Calculations on Sc2Sr3O6 (space group I4/mmm, no. 139) with MACE-MPA-0 (machine-learned potential) yield a Hill shear modulus of 50.11 GPa, a modulus of elasticity (Hill average) of 128.9 GPa, an elastic stiffness c11 of 160.8 GPa, an elastic stiffness c12 of 100.4 GPa, an elastic stiffness c13 of 54.92 GPa and an elastic stiffness c33 of 167.9 GPa.
Calculations on GaAl3P4 (space group Pmm2) (-1.5% biaxial strain in the (100) plane) with HSE06 yield a theoretical min. direct gap of 2.080 eV.
With r2SCAN+D3(BJ), we obtain for C3H3IO2 (space group Cmce, no. 64) (at 1 GPa) an a-axis lattice constant of 5.989 angstrom, a length of lattice vector b of 5.475 angstrom, a lattice parameter c of 27.16 angstrom, a crystallographic density Dx of 2.952 g/cc, a mean distance to the closest neighbouring atom of 1.211 angstrom and a shortest H–neighbor distance in the first coordination shell of 1.012 angstrom. When C3H3IO2 (Cmce) is measured, a = 6.484, b = 5.637, c = 27.519 Å (213 K, diffraction, on the paper's own axes).
Calculations on NiRuTi2P2 (space group I-42d, no. 122) with vdW-DF3-opt1 yield a direction-averaged hole mass mh (harmonic mean) of 0.676 m0.
With r²SCAN, we obtain for Ga2NbTa2 (space group P4/mbm, no. 127) an average volume per atom of 16.5 Å3/atom.
Calculations on FeLa3Mg (space group Pm-3m, no. 221) with MACE-MPA-0 (machine-learned potential) yield an average volume per atom of 31.1 Å3/atom.
Calculations on Ga2Nb3 (space group P4/mbm, no. 127) with r²SCAN yield a crystallographic density Dx of 8.314 g/cc, a mean distance to the closest neighbouring atom of 2.571 angstrom, an a-axis lattice constant of 6.901 angstrom, a lattice parameter c of 3.508 angstrom and an average of the 9 shortest interatomic distances from the Ga site of 2.678 angstrom. In the lab, it shows a = 6.922, c = 3.5 Å (diffraction).
With PBEsol, we obtain for ZnCd2Mg3Te6 (space group P3m1, no. 156) (remark: doubtful) a mean high-frequency relative permittivity of 7.115 and an isotropically averaged refractive index n(λ → ∞) of 2.667.
With r²SCAN, we obtain for AgYSrSe3 (space group Cmcm, no. 63) (+1% biaxial strain in the (100) plane) an average volume per atom of 26.2 Å3/atom.
With AM05, we obtain for vacancy-ordered double perovskite rubidium hexachlorostannate (space group Fm-3m, no. 225) (on the lattice of Cs2SnCl6) a Hill shear modulus of 4.27 GPa, a modulus of elasticity (Hill average) of 10.58 GPa, an elastic stiffness c11 of 11.73 GPa, an elastic stiffness c12 of 4.26 GPa and an elastic stiffness c44 of 4.67 GPa.
With PBEsol, we obtain for Pt7Pb (space group Fm-3m) (-2% biaxial strain in the (110) plane) a strain-induced change in total energy of 7.510 meV atom⁻¹ and a mean in-plane stress σ∥ (positive = tensile) of -3.584 GPa.
With PET-OMAD-S+D3(BJ) (machine-learned potential), we obtain for AlGaS2 (space group P-6m2, no. 187) (remark: without LO-TO splitting) an ω_max(Γ) of 502 1/cm.